According to hybrid DFT (HSE06), Y6PdBr10 [P-1] has a calculated band gap of 0.72 eV.

According to r2SCAN+rVV10, LiScPdSn [F-43m, #216] has a calculated band gap of 0.50 eV.

At the r2SCAN, with a core hole level, LiCaSb2 [P4/nmm] (element: Sb) shows a mean Sb 3d5/2 BE (with core hole) of 526.72 eV and a range of Sb 3d5/2 core-level binding energies across sites of 1.23 eV.

At the r2SCAN+rVV10 level, BaMgGeBi [I4/mmm, #139] shows a photon-energy span of the optically clear window above the lowest-lying plasmon mode of 0.00 eV, a width of the spectral range with hyperbolic behavior of 1.10 eV, a metric chroma (C*) of 28, a CIELAB L* of 64, an a* value of 28 and a b* value of -5.

At the r2SCAN+rVV10 level, Nd2BiN [P4/nmm, #129] (remark: 4f levels left out) shows a calculated band gap of 0.00 eV.

According to DFT (r2SCAN), BaSm2PdO5 [P4/mbm, #127] has a mass density of 7.92 g/cm3 and an energy relative to competing phases of -33 meV per atom.

Measurements on Li2Sb (P-62c) find a volume of 19.83 Å³/atom (diffraction). According to DFT (r2SCAN), Li2Sb [P-62m] has a volume per atom of 19.6 Å^3/atom.

According to hybrid DFT (HSE06), Nb2O5 [P2] has an electronic part of the relative permittivity (ε_el) of 4.93, a frequency of the lowest-lying optic mode at the zone centre of 66 cm⁻¹ and a highest Γ-point phonon frequency including LO–TO splitting of 1014 cm⁻¹.

According to vdW-DF-cx, NaInZrBr6 [R3, #146] has a net magnetization of 0.00 μ_B/atom.

At the hybrid DFT (HSE06) level, Rb2Zr2O5 [C2/m, #12] shows a calculated minimum direct band gap of 5.26 eV.

According to DFT (r2SCAN), NaGa(SO4)2 [C2/m, #12] has a mass density of 3.31 g/cm3, an energy relative to competing phases of -10 meV per atom and a cohesive energy per atom of 4.45 eV/atom.

Experiment gives ZnSeO3 (β) a density of 4.71 g/cm³. At the DFT (r2SCAN) level, zinc selenite [Pnma, #62] shows a mass density of 5.57 g/cm3, an energy relative to competing phases of 44 meV per atom and a cohesive energy per atom of 3.65 eV/atom.

According to DFT (PBEsol), YIr3C [Pm-3m] has a volume per atom of 14.4 Å^3/atom.

At the vdW-DF3-opt2 level, BiTeF [P3m1, #156] shows a volume per atom of 24.9 Å^3/atom.

At the DFT (r2SCAN) level, Hf2SiAsTe2 [P-4m2, #115] shows a net magnetization of 0.00 μ_B/atom.

At the DFT (r2SCAN) level, Na2MgSnS4 [P2/m, #10] shows a mass density of 3.25 g/cm3 and a cohesive energy per atom of 3.56 eV/atom.

According to DFT (r2SCAN), K5Na5Ga2O8 [P21, #4] has a mass density of 3.00 g/cm3, an energy relative to competing phases of 17 meV per atom and a cohesive energy per atom of 3.57 eV/atom.

At the r2SCAN, averaged at 300 K level, cubic K2Sn2O3 shows an average effective mass of holes of 0.27 m0.

Experimentally, GaSe (P63/mmc) has a volume of 24.24 Å³/atom (diffraction). At the hybrid DFT (HSE06) level, β-gallium selenide shows a volume per atom of 27.4 Å^3/atom.

At the r2SCAN+rVV10 level, lutetium chloride [C2/m, #12] shows a volume per atom of 28.2 Å^3/atom.

According to DFT (r2SCAN), Li7BaZn4 [P-3m1, #164] has a mass density of 3.07 g/cm3, a cohesive energy per atom of 1.67 eV/atom and a DOS at E_F of 0.423 per eV per atom.

In the lab, Fe2N (phase not stated) shows a density of 7.08 g/cm³ (X-ray density). According to DFT (r2SCAN), diiron nitride [Pnnm, #58] has a mass density of 6.95 g/cm3, an energy relative to competing phases of 102 meV per atom, a cohesive energy per atom of 4.71 eV/atom and a DOS at E_F of 0.53 per eV per atom.

At the DFT (r2SCAN) level, Ca2Pd2Ag [Immm, #71] shows a mass density of 6.11 g/cm3, an energy relative to competing phases of -36 meV per atom, a cohesive energy per atom of 3.66 eV/atom and a DOS at E_F of 0.30 per eV per atom.

At the r2SCAN, from the Fermi surface level, LiYIn2 [Fm-3m, #225] shows a mean plasma frequency of 5.04 eV.